Computed values

Q: What does DFT-PBEsol give for ScTi3P2 in I4mm?
A: The stiffness matrix element C33 is 306.3 GPa, the stiffness matrix element C44 is 92.97 GPa, the Poisson's ratio from the Hill-averaged bulk and shear moduli is 0.254, the longitudinal sound velocity vl (polycrystalline) is 7.389 km/s, the transverse sound velocity vt of the polycrystalline aggregate is 4.245 km/s and the elastic Debye temperature θD is 567.7 K.

When unstrained Ta3B4 (Immm) is measured, the volume is 10.30 Å³/atom (diffraction).
Q: What does DFT (r2SCAN) give for Ta3B4 in Immm (biaxial ε∥ = -1.2%, (001) plane)?
A: The V/N is 10 A^3/atom.

Task: estimate the DFT-PBEsol result for C11b HfPd2.
Answer: density of states within about 0.2 eV of the Fermi energy 0.603 states/eV per atom and average Fermi velocity 4.387 10⁵ m/s

Task: estimate the rev-vdW-DF2 result for MgGe5O6 in P4mm (at 3 GPa).
Answer: V/N 14 A^3/atom

Q: What does PET-OMAD-S (machine-learned potential) give for MgCdGe in F-43m (remark: without LO-TO splitting)?
A: The highest optical phonon frequency at Γ is 205 cm⁻¹.

Q: What does PBEsol+DMFT give for CsNiRhCl6 in P-31m (applied [11-20]–[1-100] shear of +3%)?
A: The largest lasting magnetic moment of any d shell in the paramagnetic regime is 1.821 μ_B and the largest instantaneous d-shell moment m_inst is 1.866 μ_B.

Q: What does hybrid DFT (HSE06) give for PbB2S4 in I422 (remark: doubtful)?
A: The direction-averaged hole mass mh (harmonic mean) is 0.543 m₀.

Task: estimate the N12 result for Cd2OSe in I-42d (at 2 GPa).
Answer: V/N 21 A^3/atom

Q: What does MACE-MPA-0 (machine-learned potential) give for BaSr2MgAs2O in I4mm (remark: without LO-TO splitting)?
A: The highest optical phonon frequency at Γ is 286 cm⁻¹.

Q: What does BEEF-vdW give for CoPtNi3Al3 in Amm2 (biaxial ε∥ = +1.5%, (010) plane)?
A: The density of states within about 0.2 eV of the Fermi energy is 0.626 states/eV per atom.

Q: What does DFT-PBEsol give for In3BP3As in Amm2?
A: The V/N is 22 A^3/atom.

Q: What does DFT (r2SCAN) give for AuPbTeF in P4/nmm?
A: The min. optical phonon freq. at Γ (imag. as negative) is -50.75 cm⁻¹.

Task: estimate the PET-OMAD-S (machine-learned potential) result for ZnGa4As4S in R3m.
Answer: formation enthalpy -0.4 eV/atom

Task: estimate the hybrid DFT (HSE06) result for Pb5CdSe3Te3 in P3m1 (biaxial ε∥ = -1.5%, (11-20) plane).
Answer: cell length a 4.402 Å, c-axis length 21.34 Å, theoretical density 8.067 g cm⁻³, average nearest-neighbor distance 3.016 Å, smallest first-neighbour distance of lead 2.985 Å and distance from lead to the furthest atom in its first coordination sphere 3.283 Å

In the lab, Ti (hexagonal) shows a band gap of 0 eV (a metal, no gap).
Q: What does HSE12s give for titanium in P6/mmm?
A: The theoretical band gap is 0.0 eV.

Task: estimate the WC result for In4SnSb2Se in Aem2.
Answer: theoretical band gap 0.0 eV

Q: What does EV93 give for carbon dioxide in C2/c (at 6 GPa) (remark: doubtful)?
A: The electron band mass is 0.85 m₀.

In the lab, unstrained SiC (cubic, F-43m) shows a smallest direct gap of 6.0 eV (300 K).
Q: What does DD-r²SCANH give for 4H-silicon carbide (applied [1-100]–[0001] shear of +3.6%)?
A: The theoretical min. direct gap is 4.618 eV.

Task: estimate the DFT (r2SCAN) result for alpha-germanium monosulfide (applied [010]–[001] shear of +5.4%).
Answer: electron band mass 0.32 m₀

Q: What does DFT (r2SCAN) give for Co6GaAl5 in Cmmm (biaxial ε∥ = -0.5%, (001) plane)?
A: The distance from cobalt to the furthest atom in its first coordination sphere is 2.453 Å and the strain component in the direction normal to (001) is 0.412 %.

Q: What does hybrid DFT (HSE06) give for Sc2VAsO8 in Amm2?
A: The theoretical min. direct gap is 4.980 eV and the median of the optical transition energies is 9.713 eV.

Q: What does hybrid DFT (HSE06) give for Be2HgZn2Se5 in R3m (+1.5% uniaxial strain along [11-20])?
A: The theoretical min. direct gap is 1.541 eV.

Q: What does hybrid DFT (HSE06) give for LiMgAsO4 in I-4?
A: The electron band mass is 0.49 m₀.

Q: What does DFT-PBEsol give for PdCrO4 in Cmmm (parallel magnetic moments)?
A: The V/N is 10 A^3/atom.